DFT-LDA predicts that WReS4 (space group P2_1/m) (pressure: 3 GPa) has a mean atomic volume of 16.3 Å^3/atom.
GFN1-xTB (tight binding) predicts that Si5CGe4 (space group I-4m2) has a mean atomic volume of 20.1 Å^3/atom.
rigid-ion Morse (force field) predicts that Mg5ZnO6 (space group P-3m1) has a mean atomic volume of 9.4 Å^3/atom.
LAK gives TiO2 (space group Fd-3m) (-1.2% biaxial strain in the (001) plane) a mean atomic volume of 24.8 Å^3/atom. In experiments on unstrained TiO2 (P42/mnm), the volume is 10.41 Å³/atom (diffraction).
DFT-LDA gives CSi2N4 (space group P21/m) a mean atomic volume of 8.9 Å^3/atom.
DFT (PBEsol) predicts that TiCuPtAl (space group P4mm) has a mean atomic volume of 13.9 Å^3/atom.
DFT (PBE) predicts that Nb3TiSe8 (space group C2/m) has a mean atomic volume of 22.4 Å^3/atom.
PET-OMAD-S (machine-learned potential) gives ordered Zr0.375Ti0.625Si (space group Pmm2) (pressure: 2 GPa) a mean atomic volume of 15.3 Å^3/atom.
DFT (PBEsol) gives ordered PtGe0.125Si0.875 (space group Pm) (-2% strain applied along the [001] axis) a mean atomic volume of 15.0 Å^3/atom.
rev-vdW-DF2 gives ordered Hf0.5Ti0.5Se2 (space group P-3m1) (+2% strain applied along the [11-20] axis) a mean atomic volume of 23.4 Å^3/atom.
rigid-ion Morse (force field) predicts that ordered Zr0.6Ti0.4O2 (space group I4/mmm) (pressure: 3 GPa) has a mean atomic volume of 10.5 Å^3/atom.
revPBE predicts that NaTiNBr (space group R3m) has a mean atomic volume of 17.0 Å^3/atom.
SevenNet-0 (machine-learned potential) predicts that Ag2AuSn (space group Pmm2) has a mean atomic volume of 19.6 Å^3/atom.
RPBE gives zinc-blende SnC (space group F-43m) a mean atomic volume of 16.7 Å^3/atom.
DFT (PBE) gives MgCd2O3 (space group Cmc2_1) a mean atomic volume of 14.4 Å^3/atom.
DFT (PBE) predicts that hexagonal CuS has a mean atomic volume of 17.3 Å^3/atom. Measurements on it find a volume of 17.01 Å³/atom (diffraction).
MACE-MPA-0 (machine-learned potential) gives NiMn (space group R-3m) (under biaxial strain of -3% in the (0001) plane) a mean atomic volume of 10.9 Å^3/atom. In the lab, unstrained NiMn (P4/mmm) shows a volume of 11.89 Å³/atom (diffraction).
SevenNet-l3i5 (machine-learned potential) gives MgSnAs2 (space group P3m1) a mean atomic volume of 28.5 Å^3/atom.
DFT-LDA gives PbSn (space group R-3m) a mean atomic volume of 27.3 Å^3/atom.
PET-OMAD-S (machine-learned potential) predicts that TiSe (space group Pnma) has a mean atomic volume of 16.8 Å^3/atom. As measured, it has a volume of 17.56 Å³/atom (diffraction).
DFT (PBEsol) gives ordered PbHf0.5Ti0.5O3 (space group I4/m) (under biaxial strain of +0.8% in the (001) plane) a mean atomic volume of 13.0 Å^3/atom.
WC predicts that delta-AuSn (space group P6_3/mmc) (under biaxial strain of -1.5% in the (11-20) plane) has a mean atomic volume of 22.3 Å^3/atom. In experiments on unstrained AuSn (P63/mmc), the volume is 22.35 Å³/atom (diffraction).
r2SCAN meta-GGA gives YSc2N3 (space group P-3m1) a mean atomic volume of 12.5 Å^3/atom.
DFT (PBE) gives Be12Mn (space group I4/mmm) a mean atomic volume of 8.2 Å^3/atom.